{"compound": "CsK5P2", "space_group": "P3m1", "system": "on the lattice of RbK5P2", "method": "PBEsol+D3(BJ)", "computed lowest direct bandgap [eV]": 0.567}
{"compound": "Sr2Ir4CuSb3", "space_group": "P-4m2", "method": "SG4", "formation energy [eV atom⁻¹]": -0.4}
{"compound": "Cs2NaScCl6 double perovskite", "space_group": "Fm-3m", "method": "HSE06+BSE", "binding energy Eb of the lowest-energy direct exciton [eV]": 2.051, "lowest bright exciton energy [eV]": 3.963, "index of refraction at 589 nm (excitons included)": 1.798}
{"compound": "Mg4SSe2Te", "space_group": "I-42m", "method": "PET-MAD-S 1.6 (machine-learned potential)", "single-crystal elastic constant C44 [GPa]": 25.55, "Voigt-Reuss-Hill Poisson ratio ν_VRH": 0.333, "vL (polycrystal) [km s⁻¹]": 4.690, "shear sound speed (polycrystalline) [km s⁻¹]": 2.348, "Debye temperature from elastic constants [K]": 261.2}
{"compound": "Fe6Ga2N", "space_group": "P4/mmm", "method": "HSEsol", "computed band-gap energy [eV]": 0.0}
{"compound": "Y2Ni2Si", "space_group": "Immm", "method": "r2SCAN meta-GGA", "volume per atom [Å3/atom]": 18}
{"compound": "Ti2WMoS8", "space_group": "Imm2", "method": "r2SCAN+D3(BJ)", "density of electronic states g(E) within roughly 0.4 eV on either side of the Fermi level [states/eV per atom]": 0.275}
{"compound": "TiNiZn5", "space_group": "P4/mmm", "system": "+2.4% biaxial strain in the (001) plane", "method": "SevenNet-l3i5 (machine-learned potential)", "strain energy per atom [meV/atom]": 3.211, "avg. in-plane stress (+ = tension) [GPa]": 1.376}
{"compound": "ReMo2Se4Te2", "space_group": "P3m1", "method": "DFT-LDA", "computed band-gap energy [eV]": 0.0}
{"compound": "Mn7Fe2O6", "space_group": "C2/m", "method": "r2SCAN+rVV10", "density of electronic states g(E) within roughly 0.4 eV on either side of the Fermi level [states/eV per atom]": 0.332, "spin polarization P close to the Fermi level [%]": -18.79, "largest local spin magnetic moment μ_spin [μB]": 3.785}
{"compound": "Mg4SiGe3P2As6", "space_group": "P1", "system": "uniaxially strained by +1.5% along [001], zero transverse strain", "method": "DFT (PBEsol)", "computed band-gap energy [eV]": 1.0}
{"compound": "NaNbO2", "space_group": "P-6m2", "method": "LAK", "volume per atom [Å3/atom]": 12, "expt.": "NaNbO2 (P63/mmc): volume 11.01 Å³/atom (diffraction)"}
{"compound": "MnPt2Li", "space_group": "Fm-3m", "method": "WC", "remark": "not the ground state", "density of electronic states g(E) within roughly 0.2 eV on either side of the Fermi level [states/eV per atom]": 0.380, "Fermi velocity averaged over the Fermi surface [10⁵ m/s]": 3.725, "spin polarization P close to the Fermi level [%]": 37.21, "largest local spin magnetic moment μ_spin [μB]": 3.441}
{"compound": "Pt5PbP", "space_group": "P4/mmm", "system": "-2.4% (110) biaxial strain", "method": "r2SCAN+rVV10", "computed band-gap energy [eV]": 0.0}
{"compound": "ordered Zr0.5Ti0.5Co", "space_group": "Fm-3m", "system": "-2.4% (111) biaxial strain", "method": "r2SCAN+SOC", "density of electronic states g(E) within roughly 0.2 eV on either side of the Fermi level [states/eV per atom]": 0.591, "largest local spin magnetic moment μ_spin [μB]": 1.393, "largest magnitude of the atomic orbital moment μL [μB]": 0.043}
{"compound": "MnAl2Pb", "space_group": "P63/mmc", "method": "r2SCAN meta-GGA", "remark": "doubtful", "volume per atom [Å3/atom]": 20}
{"compound": "C5H4Br2OS2", "space_group": "C2/c", "system": "under an applied pressure of 4 GPa", "method": "evGW0@r2SCAN", "computed lowest direct bandgap [eV]": 3.955}
{"compound": "ordered Sr0.8Ca0.2Te", "space_group": "R-3m", "system": "constrained to the Ba4CaTe5 lattice", "method": "r2SCAN meta-GGA", "hole effective mass mh* harmonically averaged over directions [m₀]": 0.421}
{"compound": "Ba2IrRuIn4", "space_group": "Amm2", "method": "DFT (PBEsol)", "computed band-gap energy [eV]": 0.0}
{"compound": "BaAgAlF6", "space_group": "P312", "system": "under an applied pressure of 3 GPa", "method": "HSE06+BSE", "binding energy Eb of the lowest-energy direct exciton [eV]": 2.364, "power reflection coefficient at 589 nm [%]": 4.609, "refractive index at 589 nm": 1.547}
{"compound": "Co9ZnGa2", "space_group": "P4/mmm", "system": "under an applied pressure of 8 GPa", "method": "r2SCAN meta-GGA", "density of electronic states g(E) within roughly 0.4 eV on either side of the Fermi level [states/eV per atom]": 0.925, "spin polarization P close to the Fermi level [%]": -74.07, "largest local spin magnetic moment μ_spin [μB]": 1.739}
{"compound": "Cu2CdSiS3Te", "space_group": "Cm", "method": "PET-MAD-S 1.6 (machine-learned potential)", "incompressibility [GPa]": 68}
{"compound": "Mn3Ge", "space_group": "P63/mmc", "system": "+0.8% uniaxial strain along [1-100]", "method": "DFT (PBEsol)", "density of electronic states g(E) within roughly 0.2 eV on either side of the Fermi level [states/eV per atom]": 1.254, "spin polarization P close to the Fermi level [%]": 50.58, "largest local spin magnetic moment μ_spin [μB]": 1.457, "strain energy per atom [meV/atom]": 0.454, "axial stress under uniaxial loading (tensile positive) [GPa]": 1.744, "expt.": "unstrained Mn3Ge (D0_19, P63/mmc): ordered moment 2.4 μB (for Mn, 77 K, composition Mn3.4Ge)"}
{"compound": "Sc3Au2Zn2Sn2", "space_group": "Cm", "method": "DFT (PBEsol)", "remark": "without LO-TO splitting", "ω_max(Γ) [cm⁻¹]": 226}
{"compound": "ZnSnAsP", "space_group": "I212121", "method": "GLLB-SC", "me* [m₀]": 0.05}
{"compound": "NaCuMnSe2", "space_group": "Cm", "system": "+0.8% (001) biaxial strain", "method": "DFT (PBEsol)", "largest local spin magnetic moment μ_spin [μB]": 3.833, "strain energy per atom [meV/atom]": 0.730, "avg. in-plane stress (+ = tension) [GPa]": 0.777}
{"compound": "ZrTi2Nb6", "space_group": "C2/m", "method": "HSE06 hybrid DFT", "computed band-gap energy [eV]": 0.0}
{"compound": "ZnCdH4F8", "space_group": "F222", "method": "r2SCAN meta-GGA", "me* [m₀]": 0.50}
{"compound": "tantalum dioxide", "space_group": "Fmm2", "method": "rVV10", "volume per atom [Å3/atom]": 13, "expt.": "TaO2 (I41/a): volume 11.31 Å³/atom (diffraction)"}
{"compound": "CsPtF6", "space_group": "R-3m", "method": "WC", "volume per atom [Å3/atom]": 17}
{"compound": "ZnInPTe", "space_group": "R3m", "method": "r2SCAN meta-GGA", "remark": "without LO-TO splitting", "ω_max(Γ) [cm⁻¹]": 323}
{"compound": "ordered Ta0.5Nb0.5W", "space_group": "Fm-3m", "method": "vdW-DF2", "volume per atom [Å3/atom]": 18}